Calculated properties

Br4 Nb1 O1 Tl1 (C2), under an applied pressure of 4 GPa
functional: RS-DDH
theoretical E_g (direct): 1.973 eV

Mg2Cd2HgTe5 (R3m), at 4.5 GPa
functional: GGA-PBEsol
theoretical E_g (direct): 0.754 eV

GaAl7N8 (P3m1)
functional: HSE
theoretical E_g (direct): 4.884 eV

Ra1 S2 (C2/c), biaxially strained by -0.8% in the (001) plane
functional: HISS
theoretical E_g (direct): 3.393 eV
energy difference ΔE with respect to the unstrained lattice: 0.677 meV per atom
average in-plane stress (σ_xx + σ_yy)/2 (tensile > 0): -0.426 GPa

Hg1 Mg1 O2 (R3̄m)
functional: LDA
theoretical E_g (direct): 2.399 eV

In2AlP2Sb (Cm)
functional: PBE0
theoretical E_g (direct): 1.749 eV

Al4 Ga1 P5 (I4̄)
functional: r²SCAN
theoretical E_g (direct): 2.400 eV

Ga2 Se1 Te1 (R3m)
functional: rev-vdW-DF2
theoretical E_g (direct): 0.285 eV
measured: GaTe0.5Se0.5 (alloy, monoclinic, C2/m): band gap = 1.8 eV (nanostructure, photoluminescence)

Ca2 Cd1 Se2 Te2 Zn1 (Pmm2)
functional: HSE
theoretical E_g (direct): 1.972 eV

Cl6 Cs1 In1 K2 (R3)
functional: GGA-PBEsol
theoretical E_g (direct): 3.938 eV

Ag2 In2 S3 Se1 (C2)
functional: HSE
theoretical E_g (direct): 1.379 eV

Cd2 Pb1 S2 Te1 (P3m1)
functional: TPSSh
theoretical E_g (direct): 1.188 eV

At2 Br3 Cl3 Cs3 I1 (Cm)
functional: M11
theoretical E_g (direct): 7.674 eV

As1 Ga3 P2 (P3m1)
functional: GW (G0W0@PBE)
theoretical E_g (direct): 1.804 eV

Cl4 Li2 Pb1 (C2/m)
functional: r²SCAN
theoretical E_g (direct): 4.502 eV

Hf3PtS3Se5 (P3m1)
functional: rVV10
theoretical E_g (direct): 0.916 eV

Cl1 Li4 N1 (R3̄m), biaxially strained by +1% in the (0001) plane
functional: GLLB-SC
theoretical E_g (direct): 4.218 eV

LiNbO3-type MgTiO₃ (R3c), uniaxial strain ∥ [112̄0]: +2%
functional: r²SCAN
theoretical E_g (direct): 4.021 eV
measured: unstrained MgTiO3 (geikielite, R-3): band gap = 3.7 eV

KTlAgTaSe4 (I222)
functional: HSE
theoretical E_g (direct): 2.726 eV
directionally averaged hole effective mass (harmonic mean): 0.923 m_e

Al1 As3 Ga2 (C222₁)
functional: HSE
theoretical E_g (direct): 1.835 eV

S2 Sn1 (Pna2₁)
functional: HSE
theoretical E_g (direct): 2.856 eV
measured: S2 Sn1 (CdI2 type, P-3m1): smallest direct gap = 2.88 eV (single crystal, forbidden direct transitions, optical absorption)

Cd3 Se2 Te3 Zn2 (Imm2), biaxially strained by +2% in the (010) plane
functional: HSE12+SOC
theoretical E_g (direct): 1.366 eV
energy difference ΔE with respect to the unstrained lattice: 6.062 meV per atom
average in-plane stress (σ_xx + σ_yy)/2 (tensile > 0): 1.610 GPa

Pb1 S3 Se1 Zn2 (Cm)
functional: r²SCAN
theoretical E_g (direct): 0.712 eV

Ga3AlBP5 (Imm2)
functional: LDA
theoretical E_g (direct): 0.495 eV